Q: What does r2SCAN+D3(BJ) give for Sr2H3Br in P-3m1 (remark: without LO-TO splitting)?
A: The ω_max(Γ) is 1034 cm^-1.

Task: estimate the GGA-PBEsol result for Ag2 B1 Mg2 Pt4 in I4/mmm (remark: without LO-TO splitting).
Answer: ω_max(Γ) 675 cm^-1

Task: estimate the optPBE-vdW result for tantalum disulfide (TaS2) in R-3m (-2.4% uniaxial strain along [1-100]) (remark: without LO-TO splitting).
Answer: ω_max(Γ) 365 cm^-1
As measured, unstrained TaS2 (2H, P63/mmc) has a highest zone-centre phonon of 400 cm⁻¹ (Raman spectroscopy).

Task: estimate the r²SCAN result for anatase TiO2 in I41/amd (+3% shear strain between [001] and [100]) (remark: without LO-TO splitting).
Answer: ω_max(Γ) 633 cm^-1
When unstrained TiO2 (anatase, I41/amd) is measured, the highest zone-centre phonon is 639 cm⁻¹ (powder, Raman).

Q: What does GGA-PBEsol give for B1 Pd2 in Pnnm (+2% uniaxial strain along [001]) (remark: without LO-TO splitting)?
A: The ω_max(Γ) is 585 cm^-1.

Q: What does GGA-PBEsol give for Hf1 O6 Sc1 Ta1 in P4_2nm (+3% uniaxial strain along [100]) (remark: without LO-TO splitting)?
A: The ω_max(Γ) is 811 cm^-1.

Q: What does GGA-PBEsol give for Pb3 Se5 Te1 Zn3 in P3m1 (remark: without LO-TO splitting)?
A: The ω_max(Γ) is 207 cm^-1.

Q: What does GGA-PBEsol give for As2 Ga4 In1 P3 in R3m (on the lattice of InAl4As2P3) (remark: without LO-TO splitting)?
A: The ω_max(Γ) is 367 cm^-1.

Task: estimate the r²SCAN result for CaB2HfO6 in R-3c (remark: without LO-TO splitting).
Answer: ω_max(Γ) 1253 cm^-1

Task: estimate the r²SCAN result for dicopper tin trisulfide (Cu2SnS3) in Imm2 (at 6 GPa) (remark: without LO-TO splitting).
Answer: ω_max(Γ) 382 cm^-1

Task: estimate the HSE result for dhcp Pd in P63/mmc (remark: without LO-TO splitting).
Answer: ω_max(Γ) 222 cm^-1

Q: What does GGA-PBEsol give for Ni5 Pd1 in Cmmm (remark: without LO-TO splitting)?
A: The ω_max(Γ) is 284 cm^-1.

Task: estimate the GGA-PBEsol result for dihafnium nitride (Hf2N) in I4_1/amd (on the lattice of Ti2N) (remark: without LO-TO splitting).
Answer: ω_max(Γ) 768 cm^-1

Task: estimate the GGA-PBEsol result for Sc2 Sn1 Te4 in Cmmm (remark: without LO-TO splitting).
Answer: ω_max(Γ) 210 cm^-1

Q: What does GGA-PBEsol give for lithium tetraselenophosphate (Li3PSe4) in Pmn2_1 (at 1.5 GPa) (remark: without LO-TO splitting)?
A: The ω_max(Γ) is 454 cm^-1.

Q: What does GGA-PBEsol give for chalcopyrite copper gallium diselenide (+0.75% biaxial strain in the (110) plane) (remark: without LO-TO splitting)?
A: The ω_max(Γ) is 241 cm^-1.
In the lab, unstrained CuGaSe2 (chalcopyrite, I-42d) shows a highest zone-centre phonon of 273 cm⁻¹ (single crystal, E mode, Raman).

Task: estimate the PET-OMat-S (machine-learned potential) result for Ga1 P3 Sb2 in R3 (remark: without LO-TO splitting).
Answer: ω_max(Γ) 277 cm^-1

Q: What does GGA-PBEsol give for As3 In5 O2 S1 in Pmm2 (-0.8% uniaxial strain along [100]) (remark: without LO-TO splitting)?
A: The ω_max(Γ) is 499 cm^-1.

Task: estimate the rVV10 result for nitrogen dioxide (NO2) in Im-3 (at 3 GPa) (remark: without LO-TO splitting).
Answer: ω_max(Γ) 1701 cm^-1
In the lab, NO2 (Im-3) at ambient pressure shows a highest zone-centre phonon of 1724 cm⁻¹ (Raman).

Task: estimate the r²SCAN result for chalcopyrite silver aluminum sulfide (remark: without LO-TO splitting).
Answer: ω_max(Γ) 441 cm^-1

Q: What does GGA-PBEsol give for Nb3 W5 in Pm (remark: without LO-TO splitting)?
A: The ω_max(Γ) is 272 cm^-1.

Task: estimate the GGA-PBEsol result for Al2 B1 Ga1 N4 in I-42m (remark: without LO-TO splitting).
Answer: ω_max(Γ) 809 cm^-1

Q: What does r2SCAN+D3(BJ)-ATM give for Bi1 Na2 S4 Sc1 in P2/m (remark: without LO-TO splitting)?
A: The ω_max(Γ) is 294 cm^-1.

Task: estimate the PET-OMat-S (machine-learned potential) result for Ag1 Au3 Hf2 in P4mm (remark: without LO-TO splitting).
Answer: ω_max(Γ) 157 cm^-1

Q: What does r²SCAN give for MgSnO3 in P21/m (remark: without LO-TO splitting)?
A: The ω_max(Γ) is 725 cm^-1.

Task: estimate the GGA-PBEsol result for Mo3Ni2 in C2/m (remark: without LO-TO splitting).
Answer: ω_max(Γ) 280 cm^-1

Q: What does WC give for BaO in P42/mnm (remark: without LO-TO splitting)?
A: The ω_max(Γ) is 377 cm^-1.
Experiment gives BaO (Fm-3m) a highest zone-centre phonon of 146 cm⁻¹ (infrared TO mode).

Q: What does GGA-PBEsol give for Au1 La1 S2 in P2_1/m (+1.2% uniaxial strain along [100]) (remark: without LO-TO splitting)?
A: The ω_max(Γ) is 389 cm^-1.

Q: What does r²SCAN give for Ir1 O4 Rb4 in C2/m (remark: without LO-TO splitting)?
A: The ω_max(Γ) is 704 cm^-1.

Q: What does rev-vdW-DF2 give for alpha-nitrogen in Pa-3 (remark: without LO-TO splitting)?
A: The ω_max(Γ) is 2325 cm^-1.
Experiment gives N (Pa-3) a highest zone-centre phonon of 2328 cm⁻¹ (Raman).

Q: What does PET-MAD-S 1.6 (machine-learned potential) give for Au1 Cu1 Li1 P1 Se4 in I-4 (+1.5% uniaxial strain along [001], other dimensions held) (remark: without LO-TO splitting)?
A: The ω_max(Γ) is 374 cm^-1.

Task: estimate the r²SCAN result for Cd1 Pb3 Se3 Te1 in R3m (remark: without LO-TO splitting).
Answer: ω_max(Γ) 174 cm^-1